compound & symmetry & method & mean atomic volume [Å3/atom] & measured \\
\hline
ordered Sr$_{0.5}$Ca$_{0.5}$O$_2$ & C2/m & r2SCAN+rVV10 & 13.7 & - \\
Mg2IrSn & P42/mnm & r2SCAN+rVV10 & 21.3 & - \\
VTl$_3$O$_4$ & I$\bar{4}$3m & r2SCAN & 19.1 & - \\
Sn4As3Te & R-3m & rev-vdW-DF2 & 25.9 & - \\
PO$_2$Cl & Pna2$_1$ & HSE06 & 22.1 & - \\
AlAuS$_2$ & I$\bar{4}$2d & r2SCAN & 20.8 & - \\
ZnSi$_2$Te & R3m & r2SCAN+rVV10 & 23.7 & - \\
MgTe$_3$ & Cmcm & HSEsol & 31.6 & - \\
akimotoite (MgSiO$_3$) & R$\bar{3}$ & r2SCAN & 8.8 & volume = 8.75 Å³/atom (diffraction) \\
Sc2In3Al3S12 & P312 & r2SCAN & 31.2 & - \\
V$_2$Ta$_2$SrO$_{11}$ & Cc & r2SCAN+U & 14.8 & - \\
PbSb2O6 & P-31m & r2SCAN+rVV10 & 14.5 & volume = 14.49 Å³/atom (diffraction) \\
ScAsO3 & R-3 & vdW-DF-cx & 14.6 & - \\
YAl$_3$B$_3$O$_{12}$H$_3$ & R3 & r2SCAN+rVV10 & 8.3 & - \\
Pt$_2$NiTa & I4/mmm & r2SCAN & 14.5 & - \\
ReWNbS$_6$ & P1 & HSE06+D3 & 16.9 & - \\
Lu4As3Se & Cmmm & PBEsol & 21.9 & - \\
Li3SnTe & P4/nmm & PBEsol & 21.5 & - \\
SrP$_3$ & C2/m & r2SCAN & 22.3 & - \\
RhGa$_2$ScO$_6$ & P$\bar{3}$m1 & r2SCAN & 10.7 & - \\
Tc$_4$YSi$_2$ & Cmmm & r2SCAN+rVV10 & 16.2 & - \\
V$_2$Nb$_2$Ta$_4$LaSr$_7$O$_{24}$ & C2 & r2SCAN & 12.9 & - \\
2H-TaS2 & P63/mmc & vdW-DF3-opt2 & 18.9 & volume = 19.18 Å³/atom (diffraction) \\
Zr7Al4C10 & P-3m1 & r2SCAN & 12.5 & - \\
PdMgAs & I4/mmm & r2SCAN & 18.8 & - \\
W$_6$SrBr$_6$Cl$_8$ & R$\bar{3}$ & r2SCAN & 31.4 & - \\
IrRuLaB$_2$ & F222 & r2SCAN & 15.2 & - \\
SrNd3Te4 & Pm-3m & PBEsol & 31.6 & - \\
ReV$_5$Sr$_6$O$_{18}$ & P4/mmm & r2SCAN & 11.5 & - \\
GaAgBa$_3$Te$_5$ & Pnma & r2SCAN+rVV10 & 35.4 & - \\
Ga$_2$InN$_3$ & Cmc2$_1$ & r2SCAN+rVV10 & 12.6 & - \\
ordered In$_{0.5}$Al$_{0.5}$TeI$_{0.5}$Cl$_{0.5}$ & P3m1 & r2SCAN+rVV10 & 35.3 & - \\